Simulation summary

formula, space group, case, functional, remark, result, experiment
triclinic CaMg₂Al₂Se₆, P1, -, B3PW91, -, volume per atom 28.4 Å3/atom, -
rhombohedral Cd₄HgSe₅, R3m, -, HSE, -, volume per atom 29.1 Å3/atom, -
monoclinic Ag₂Sc₂S₃Se, C2, -2% biaxial strain in the (001) plane, r²SCAN, -, largest Se–ligand distance in the first coordination shell 2.684 Å; (001) out-of-plane strain 3.067 %, -
monoclinic KLiBe₂P₂, C2/m, -, LC-ωPBE, -, highest zone-center phonon frequency of the computed cell 691.4 cm⁻¹, -
orthorhombic CsAgCdSe₂, Cmme, -, TASK, -, directional harmonic mean hole mass ⟨1/m_h*⟩⁻¹ 0.928 m0, -
TaNb3Mo4, Pmmm, +1.6% uniaxial strain along [010], PET-OMat-S (machine-learned potential), without LO-TO splitting, highest Γ-point phonon frequency 247 cm⁻¹, -
rock-salt CdO, -, -0.75% biaxial strain in the (110) plane, rev-vdW-DF2, without LO-TO splitting, highest Γ-point phonon frequency 278 cm⁻¹, "unstrained CdO (rocksalt, Fm-3m): highest zone-centre phonon 262 cm⁻¹ (infrared measurements)"
monoclinic Sc₃In₂YN₆, P2/m, -, r²SCAN, -, incompressibility 192 GPa, -